Task: estimate the r2SCAN+U, with Yb²⁺ and U = 5 eV result for the ytterbium lutetium telluride YbLu2Te4 (C2/m) (U: 5, valence: 2).
Answer: top of the occupied 4f states (r2SCAN+U) -0.5 eV

Task: estimate the r2SCAN+rVV10 result for the actinium chloride AcCl3 (P63/m).
Answer: magnetic moment per atom 0.0 μB/atom

Task: estimate the r2SCAN+rVV10 result for the cesium silver chromium telluride CsAgCrTe2 (Cccm).
Answer: ΔH_f -0.6 eV atom⁻¹

Task: estimate the r2SCAN result for LiCaLuAu intermetallic (F-43m).
Answer: ΔH_f -0.4 eV atom⁻¹

Q: What does r2SCAN give for the manganese oxide Mn7O12 (C2/m)?
A: The largest site-resolved magnetic moment is 3.82 μ_B, the magnetisation μ_0M is 0.28 T and the magnetic energy difference ΔE = E_other − E_FM (lowest-energy other order) is -62 meV per magnetic atom.

Task: estimate the HSE06 result for BeCO3·H2O (Cc).
Answer: volume 9 Å³/atom

Task: estimate the r2SCAN+rVV10 result for SrAgSeF (P4/nmm).
Answer: ρ_calc 6.16 g/cm3, energy above the convex hull of competing phases -35 meV/atom and E_coh per atom 4.46 eV atom⁻¹

Task: estimate the r2SCAN result for the cesium lanthanum hafnium sulfide CsLaHf2S6 (C2/m).
Answer: magnetic moment per atom 0.0 μB/atom

Q: What does r2SCAN give for MgGeF6 (R-3)?
A: The ΔH_f is -3.1 eV atom⁻¹.

Task: estimate the r2SCAN result for CuTa2S4 (R3m).
Answer: magnetic moment per atom 0.0 μB/atom

Task: estimate the r2SCAN+rVV10 result for SmBi3 intermetallic (Pm-3m) (remark: 4f moments left out).
Answer: magnetic moment per atom 0.0 μB/atom

Q: What does HSE06 give for CsVTeO6 (Imma)?
A: The computed bandgap energy is 2.9 eV.

Task: estimate the r2SCAN result for RbCuFeF7 (P4mm).
Answer: volume 15 Å³/atom

Q: What does r2SCAN give for IrPb2 intermetallic (Fm-3m)?
A: The ΔH_f is 0.1 eV atom⁻¹.

Task: estimate the PBE result for Tm3Pd3Ge2Si (P-62m).
Answer: volume 19 Å³/atom

Task: estimate the r2SCAN result for the bismuth gallium fluoride BiGaF6 (R-3).
Answer: ΔH_f -2.7 eV atom⁻¹

Q: What does rev-vdW-DF2 give for K3GaAs2 (Ibam)?
A: The ρ_calc is 2.97 g/cm3.

Task: estimate the HSE06 result for the lithium chromium oxide Li2CrO3 (Immm).
Answer: computed bandgap energy 1.0 eV

Q: What does r2SCAN+rVV10, an upper bound give for K2CdSiS4 (C2)?
A: The potential well depth ΔE of the polar state is 0.1 meV/atom and the polarisation reversal barrier is 0.1 meV/atom.

Experiment gives Rb2CoF6 (Fm-3m) a volume of 16.82 Å³/atom (diffraction).
Q: What does r2SCAN give for the rubidium cobalt fluoride Rb2CoF6 (I4/mmm)?
A: The volume is 17 Å³/atom.

Q: What does r2SCAN+U give for NaCoF3 (Pnma)?
A: The ΔH_f is -2.6 eV atom⁻¹.

Task: estimate the r2SCAN result for CsVO3 (Pbcm).
Answer: computed minimum direct band gap 3.51 eV

Task: estimate the PBE result for the cesium chromium bromide CsCrBr4 (C2/c).
Answer: volume 46 Å³/atom

Task: estimate the r2SCAN result for the lanthanum platinum germanide La2PtGe6 (Cm).
Answer: ρ_calc 7.49 g/cm3, energy above the convex hull of competing phases 69 meV/atom, E_coh per atom 4.72 eV atom⁻¹ and DOS at E_F 0.25 per eV per atom

Task: estimate the HSEsol result for Hg3Te2S (Imm2).
Answer: ΔH_f -0.2 eV atom⁻¹

Task: estimate the PBE result for Hf2SiO6 (C2/c).
Answer: magnetic moment per atom 0.0 μB/atom

Task: estimate the r2SCAN result for Ba2SeI2 (Pnma).
Answer: volume 41 Å³/atom

Task: estimate the r2SCAN+rVV10 result for the cesium molybdenum bromide Cs3Mo2Br9 (P-3m1).
Answer: largest site-resolved magnetic moment 2.10 μ_B, magnetisation μ_0M 0.00 T and magnetic energy difference ΔE = E_other − E_FM (lowest-energy other order) -37.5 meV per magnetic atom

Task: estimate the r2SCAN+rVV10 result for the rubidium silver mercury telluride RbAgHgTe2 (Pnma).
Answer: ΔH_f -0.5 eV atom⁻¹

Task: estimate the r2SCAN result for the lithium manganese oxide LiMn3O4 (Cmmm).
Answer: ΔH_f -2.0 eV atom⁻¹

Q: What does r2SCAN give for the sodium zinc arsenide NaZn4As3 (P-3m1)?
A: The incompressibility is 51 GPa.

Task: estimate the r2SCAN result for PaPd2Sn intermetallic (Fm-3m).
Answer: magnetic moment per atom 0.2 μB/atom